crystal, symmetry, system, theory, remark, theoretical band gap [eV], observed
ZrTiO4, Cmmm, -, GW (G0W0@LDA), -, 3.70, "ZrTiO4 (alloy, Pbcn): band gap = 3.65 eV (diffuse reflectance at room temperature)"
ordered CdSe0.5Te0.5, P3m1, (0001)-plane biaxial strain: -3%, PBE+D2, doubtful: the gap is so narrow that the bands may be crossed or inverted, 0.09, -
zinc-blende AlP, F-43m, on the lattice of GaP, GW (G0W0@LDA), -, 2.39, "unstrained AlP (cubic, F-43m): band gap = 2.42 eV"
Cd3SeTe2, P3m1, -1.2% strain applied along the [0001] axis, HSE06@PBE, -, 1.11, -
ordered TiTe1.5S0.5, -, sheet, r²SCAN, -, 0.00, -
platinum ditelluride (PtTe2), -, sheet, GGA-PBE, -, 0.81, -
ordered MoReS2.5Se1.5, Pm, "+1.6% [010] uniaxial strain, lateral dimensions fixed", PBE+D3(BJ), -, 0.00, -
WGeSi, Cmcm, +0.8% strain applied along the [100] axis, GGA-PBE, -, 0.00, -